We ran PET-MAD-S 1.6 (machine-learned potential) on GaAl2NAs2 (P3m1) and found that its minimum optical phonon frequency ω_min at the Γ point (imaginary modes negative) is 62.98 cm-1.

We ran PBE+D3(BJ) on titanium disulfide (P-3m1) (+3% (0001) biaxial strain, out-of-plane dimension fixed) and found that its minimum optical phonon frequency ω_min at the Γ point (imaginary modes negative) is 131.7 cm-1.

When an atomically thin sheet of WSeTe (+1% in-plane biaxial strain) is calculated with PET-OMat-S (machine-learned potential), the minimum optical phonon frequency ω_min at the Γ point (imaginary modes negative) is 135.8 cm-1.

We ran SevenNet-l3i5 (machine-learned potential) on RbCl (Pm-3m) (+3.6% uniaxial strain along [110], other dimensions held) and found that its minimum optical phonon frequency ω_min at the Γ point (imaginary modes negative) is 63.07 cm-1.

When InAlN2 (R3m) (at 6 gigapascals) is calculated with DFT-PBEsol, the minimum optical phonon frequency ω_min at the Γ point (imaginary modes negative) is 134.2 cm-1.

When cubic perovskite potassium niobate (-2.25% (110) biaxial strain, out-of-plane dimension fixed) is calculated with SevenNet-0+D3(BJ) (machine-learned potential), the minimum optical phonon frequency ω_min at the Γ point (imaginary modes negative) is -147.2 cm-1.

When GeSSe (P3m1) is calculated with PBE+D3(BJ), the minimum optical phonon frequency ω_min at the Γ point (imaginary modes negative) is 28.84 cm-1.

When Al2AsSb (P3m1) is calculated with DFT-PBEsol, the minimum optical phonon frequency ω_min at the Γ point (imaginary modes negative) is 55.05 cm-1.

We ran SevenNet-l3i5 (machine-learned potential) on RbCsGeF6 (P3m1) and found that its minimum optical phonon frequency ω_min at the Γ point (imaginary modes negative) is 54.79 cm-1.

We ran DFT-PBE on Al2NP (P-4m2) (biaxially strained by +2.4% in the (110) plane) and found that its minimum optical phonon frequency ω_min at the Γ point (imaginary modes negative) is 202.7 cm-1.

When SnZrO3 (Pm-3m) (at 5 GPa) is calculated with BLYP, the minimum optical phonon frequency ω_min at the Γ point (imaginary modes negative) is -174.2 cm-1.

When ScInN2 (P4/mmm) (ε = +3.6% along [110], all other strain components zero) is calculated with DFT-PBEsol, the minimum optical phonon frequency ω_min at the Γ point (imaginary modes negative) is -37.76 cm-1.

We ran PET-OMat-S (machine-learned potential) on PbTaTe3 (P63/mmc) and found that its minimum optical phonon frequency ω_min at the Γ point (imaginary modes negative) is -70.50 cm-1.

When FePt2Ni (P2/m) is calculated with PET-OMat-S (machine-learned potential), the minimum optical phonon frequency ω_min at the Γ point (imaginary modes negative) is 69.39 cm-1.

We ran DFT-PBEsol on an atomically thin sheet of PdPtSe2S2 (ε = +2.25% along the shortest lattice translation, zero transverse strain) and found that its minimum optical phonon frequency ω_min at the Γ point (imaginary modes negative) is 93.12 cm-1.

When Pt2AgZn (Pmmm) is calculated with PET-MAD-S 1.6 (machine-learned potential), the minimum optical phonon frequency ω_min at the Γ point (imaginary modes negative) is 72.88 cm-1.

We ran GFN1-xTB (tight binding) on SnSi3Ge4 (P-43m) (biaxially strained by +2% in the (001) plane) and found that its minimum optical phonon frequency ω_min at the Γ point (imaginary modes negative) is 55.15 cm-1.

We ran PET-OMat-S+D3(BJ) (machine-learned potential) on an atomically thin sheet of hafnium nitride bromide and found that its minimum optical phonon frequency ω_min at the Γ point (imaginary modes negative) is 46.70 cm-1.

We ran DFT-PBEsol on β-silicon nitride (initial symmetry P63/m) and found that its minimum optical phonon frequency ω_min at the Γ point (imaginary modes negative) is 174.4 cm-1, its orientationally averaged electronic relative permittivity ε_r,∞ is 4.307, its n_avg (long-wavelength limit, mean over directions) is 2.075 and its birefringence Δn (n_e − n_o) is 0.019. Experimentally, Si3N4 (P63/m) has an electronic permittivity of 4 and a refractive index of 2.05 (β, at 589 nm, in the basal plane).

When 2H-CuScO2 (P63/mmc) is calculated with DFT-PBEsol, the minimum optical phonon frequency ω_min at the Γ point (imaginary modes negative) is 51.83 cm-1, the orientationally averaged electronic relative permittivity ε_r,∞ is 6.048, the n_avg (long-wavelength limit, mean over directions) is 2.459 and the birefringence Δn (n_e − n_o) is -0.163.

When rutile SnO2 (P42/mnm) (-1% biaxial strain in the (110) plane) is calculated with rigid-ion Morse (force field), the minimum optical phonon frequency ω_min at the Γ point (imaginary modes negative) is 163.4 cm-1.

We ran SevenNet-0 (machine-learned potential) on IrCu (P-6m2) and found that its minimum optical phonon frequency ω_min at the Γ point (imaginary modes negative) is 103.3 cm-1.

When InAl2P2As (P3m1) is calculated with DFT-PBE, the minimum optical phonon frequency ω_min at the Γ point (imaginary modes negative) is 56.50 cm-1.

We ran PET-OMat-S (machine-learned potential) on trinickel silicide (Pm-3m) (biaxially strained by +3.6% in the (111) plane) and found that its minimum optical phonon frequency ω_min at the Γ point (imaginary modes negative) is 140.7 cm-1.

We ran r²SCAN+rVV10 on rhombohedral chromium triiodide and found that its minimum optical phonon frequency ω_min at the Γ point (imaginary modes negative) is 55.21 cm-1.

We ran PET-OMAD-S (machine-learned potential) on V2WNb2C5 (R-3m) and found that its minimum optical phonon frequency ω_min at the Γ point (imaginary modes negative) is 72.84 cm-1.

When lithium iron(II) chloride (Cmmm) is calculated with PET-OMat-S (machine-learned potential), the minimum optical phonon frequency ω_min at the Γ point (imaginary modes negative) is 95.73 cm-1.

We ran DFT-PBEsol on Na2MgSe2 (Ibam) and found that its minimum optical phonon frequency ω_min at the Γ point (imaginary modes negative) is 10.59 cm-1, its orientationally averaged electronic relative permittivity ε_r,∞ is 4.421 and its n_avg (long-wavelength limit, mean over directions) is 2.103.

We ran SevenNet-0 (machine-learned potential) on Nb2S5 (I4/mmm) and found that its minimum optical phonon frequency ω_min at the Γ point (imaginary modes negative) is -93.33 cm-1.

When yttria (R-3c) (biaxially strained by -1.5% in the (0001) plane) is calculated with DFT-PBE, the minimum optical phonon frequency ω_min at the Γ point (imaginary modes negative) is 144.6 cm-1, the orientationally averaged electronic relative permittivity ε_r,∞ is 4.129, the n_avg (long-wavelength limit, mean over directions) is 2.032 and the birefringence Δn (n_e − n_o) is -0.045. In the lab, unstrained Y2O3 (Ia-3) shows an electronic permittivity of 3.7 (square of refractive index) and a refractive index of 1.9 (at 1000 nm).

We ran CHGNet 0.3.0 (machine-learned potential) on ZrO2 (P42/nmc) (+1% uniaxial strain along [001]) and found that its minimum optical phonon frequency ω_min at the Γ point (imaginary modes negative) is 110.4 cm-1.

We ran SevenNet-l3i5 (machine-learned potential) on IrRhCo2 (P3m1) and found that its minimum optical phonon frequency ω_min at the Γ point (imaginary modes negative) is 83.70 cm-1.